First-principles data

We ran PBE on ScIrSi (P2₁3) and found that its net magnetic moment is 0.00 μB per atom.
When tetragonal thallium monosulfide (I4/mcm) is calculated with r2SCAN+rVV10, the net magnetic moment is 0.00 μB per atom.
We ran r2SCAN on K2Ca2Fe4O9 (P4/mmm) and found that its net magnetic moment is 0.00 μB per atom.
When NaCaAlF₆ (P6̄c2) is calculated with r2SCAN, the net magnetic moment is 0.00 μB per atom.
We ran r2SCAN+rVV10 on LiMo3NS5 (Cm) and found that its net magnetic moment is 0.00 μB per atom.
We ran r2SCAN+U on Ni2ScSbO6 (R3) and found that its net magnetic moment is 0.00 μB per atom.
We ran PBE on TlAg₅S₃ (P6₃/mcm) and found that its net magnetic moment is 0.00 μB per atom.
When FeCoSn (P6₃/mmc) is calculated with PBE, the net magnetic moment is 1.11 μB per atom. As measured, it has a saturation moment per atom of 0.8567 μB (polycrystal, 5 K, SQUID magnetometry).
When SrSn₂Se₄ (Cmc2₁) is calculated with PBE, the net magnetic moment is 0.00 μB per atom.
When WTc₃N₄Cl₈ (C2) is calculated with r2SCAN+U+rVV10 (remark: the magnetic order is undecided), the net magnetic moment is 0.06 μB per atom.
When rutile-type zirconium dioxide is calculated with r2SCAN, the net magnetic moment is 0.00 μB per atom.
We ran r2SCAN on La4Nb2N7 (P4/mmm) and found that its net magnetic moment is 0.00 μB per atom.
When Cu₂MgSiS₄ (Pmn2₁) is calculated with r2SCAN+rVV10, the net magnetic moment is 0.00 μB per atom.
We ran PBE on indium manganite (P6₃/mmc) and found that its net magnetic moment is 0.00 μB per atom.
When Gd₄CO₄ (R3̄m) is calculated with PBE, the net magnetic moment is 0.00 μB per atom.
When Nb₄NiSi (P4/mcc) is calculated with r2SCAN, the net magnetic moment is 0.00 μB per atom.
When Chevrel-phase LaMo₆Se₈ is calculated with r2SCAN (remark: the magnetic order is undecided), the net magnetic moment is 0.05 μB per atom.
We ran PBE on ScFe₃Co₂ (P6/mmm) and found that its net magnetic moment is 1.57 μB per atom.
We ran r2SCAN on YMg₂Rh₄Bi (P4/mmm) and found that its net magnetic moment is 0.00 μB per atom.
When AuCl (Cmcm) is calculated with r2SCAN+D4, the net magnetic moment is 0.00 μB per atom.
We ran PBE on Cs₂NaVO₄ (P2₁/m) and found that its net magnetic moment is 0.00 μB per atom.
We ran PBE on Ba₂Mn₃O₈ (C2/m) and found that its net magnetic moment is 0.00 μB per atom.
We ran HSEsol on CuSiB₆ (Aea2) and found that its net magnetic moment is 0.00 μB per atom.
We ran r2SCAN+rVV10 on KCoSe₂ (I4̄2d) and found that its net magnetic moment is 0.00 μB per atom.
When KFe₂AsS₂ (Cmcm) is calculated with r2SCAN, the net magnetic moment is 0.00 μB per atom.
We ran HSE06 on AgBeAlTe₃ (P2₁) and found that its net magnetic moment is 0.00 μB per atom.
When Hf₃SiC₂ (P6₃/mmc) is calculated with r2SCAN, the net magnetic moment is 0.00 μB per atom.
We ran r2SCAN+rVV10 on BaTiTe3 (Pnma) and found that its net magnetic moment is 0.00 μB per atom.
When Ba₄Bi₂O (I4mm) is calculated with r2SCAN+rVV10, the net magnetic moment is 0.00 μB per atom.
We ran PBE on LiCrVCl6 (Pnn2) and found that its net magnetic moment is 0.67 μB per atom.
When neptunium tetrachloride (I4₁/amd) is calculated with r2SCAN, the net magnetic moment is 0.60 μB per atom.
When CsTlSn₂Po₆ (P1) is calculated with r2SCAN, the net magnetic moment is 0.00 μB per atom.